Simulation summary

We ran r²SCANh on AuAsO₄ (space group C2/c, monoclinic) (using the AuPO₄ cell parameters) and found that its theoretical minimum vertical band gap is 3.389 eV. Experiment gives HfS3 (monoclinic ZrSe3-type, P21/m) a smallest direct gap of 2.3 eV (nanostructure, UV-vis-NIR absorption). When HfS3 (space group P21/m) (+2% uniaxial strain along [100]) is calculated with HSE06+D3, the theoretical minimum vertical band gap is 1.954 eV, the energy relative to the unstrained structure is 2.459 meV atom⁻¹ and the stress along the uniaxial loading direction (positive for tension) is 1.987 GPa. Experimentally, unstrained SiC (3C, F-43m) has a smallest direct gap of 6.0 eV (298 K). When 10H-silicon carbide (space group P3m1, trigonal) ((101̄0) in-plane biaxial strain of +1%) is calculated with HSE06, the theoretical minimum vertical band gap is 4.089 eV. When Na₂LiSb (space group P6₃/mmc, hexagonal) is calculated with HSEsol, the theoretical minimum vertical band gap is 1.273 eV. When Cd₄Hg₂STe₅ (space group P3m1, trigonal) ((0001) in-plane biaxial strain of -1%) is calculated with HSE06, the theoretical minimum vertical band gap is 0.358 eV, the energy relative to the unstrained structure is 1.676 meV atom⁻¹ and the mean in-plane normal stress in the tension-positive convention is -0.818 GPa. When Mg3HgS4 (space group P-43m) (+2% biaxial strain in the (110) plane) is calculated with HSE06, the theoretical minimum vertical band gap is 2.784 eV. We ran HSE06 on YCuSe₂ (space group Pnma, orthorhombic) and found that its theoretical minimum vertical band gap is 2.287 eV. Measurements on Cs3Bi2Br9 (P-3m1) find an optical gap of 2.84 eV (at the exciton peak, at room temperature, by spectroscopic ellipsometry, on a single crystal). When Cs3Bi2Br9 (space group P-3m1) (+3% biaxial strain in the (0001) plane, other dimensions held) is calculated with DD-r²SCANH, the theoretical minimum vertical band gap is 4.512 eV. In the lab, unstrained ZnO (wurtzite, P63mc) shows a band gap of 3.37 eV (bulk). When wurtzite zinc oxide (space group P6₃mc, hexagonal) ((101̄0) in-plane biaxial strain of +1.6%) is calculated with DD-r²SCANH, the theoretical minimum vertical band gap is 2.605 eV. When Pb4SSe2Te (space group R3m) (+3% biaxial strain in the (11-20) plane) is calculated with r²SCANh, the theoretical minimum vertical band gap is 1.385 eV, the energy relative to the unstrained structure is 9.884 meV atom⁻¹ and the mean in-plane normal stress in the tension-positive convention is 1.696 GPa. We ran HSE06 on ordered Rb₀.₅Li₀.₅Br (space group Immm, orthorhombic) and found that its theoretical minimum vertical band gap is 5.438 eV. We ran PBEsol on tetragonal GeS2 (space group I-42d) (on the lattice of SiS2) and found that its theoretical minimum vertical band gap is 2.438 eV. We ran evGW0@r²SCAN on TlCu2InCl6 (space group R-3) (at 1 GPa) and found that its theoretical minimum vertical band gap is 3.394 eV. We ran DD-r²SCANH on ordered Sc₀.₃₇₅In₀.₃₇₅Ga₀.₂₅N (space group P2/m, monoclinic) ((010) in-plane biaxial strain of -2.4%) and found that its theoretical minimum vertical band gap is 2.860 eV. When CdHgS2 (space group Pmc21) is calculated with HSE06, the theoretical minimum vertical band gap is 1.278 eV. When ordered Rb₀.₅Cs₀.₅ScSe₂ (space group P6̄m2, hexagonal) (using the RbCsSc₂S₄ cell parameters) is calculated with rSCAN, the theoretical minimum vertical band gap is 2.428 eV. When C₆N₆O₃ (space group P6₃/m, hexagonal) (at 2 GPa) is calculated with rVV10, the theoretical minimum vertical band gap is 1.929 eV. As measured, GaP (wurtzite, P63mc) has a band gap of 2.13 eV (nanostructure, 4 K). We ran sX-LDA on hexagonal gallium phosphide ((112̄0) in-plane biaxial strain of +1%) and found that its theoretical minimum vertical band gap is 1.766 eV. Experimentally, unstrained CuGaTe2 (chalcopyrite, I-42d) has a band gap of 1.23 eV. We ran DD-PBE0 on chalcopyrite copper gallium telluride (space group I4̄2d, tetragonal) (+3% axial strain in the [110] direction) and found that its theoretical minimum vertical band gap is 0.788 eV. When Al6GaSb3As4 (space group R3m) is calculated with HSE06, the theoretical minimum vertical band gap is 0.676 eV and the direction-averaged hole mass m_h (harmonic mean) is 0.271 mₑ. We ran BLYP+U on CuAlSn₂O₆ (space group R3, rhombohedral) and found that its theoretical minimum vertical band gap is 0.639 eV. When Y3GaO6 (Cmc21) at ambient pressure is measured, the band gap is 5.49 eV (powder, UV-visible absorption). When Y3GaO6 (space group Cmc21) (at 4 GPa) is calculated with PBEsol, the theoretical minimum vertical band gap is 3.971 eV. When Bi₃AsS₆ (space group R3m, rhombohedral) is calculated with LDA, the theoretical minimum vertical band gap is 0.195 eV. When unstrained MgGeP2 (sphalerite, F-43m) is measured, the band gap is 2.0 eV. When MgGeP2 (space group I-42d) (+0.75% shear strain between [100] and [001]) is calculated with LC-ωPBE+SOC, the theoretical minimum vertical band gap is 6.311 eV, the energy relative to the unstrained structure is 0.218 meV atom⁻¹ and the shearing stress (τ) is 0.440 GPa.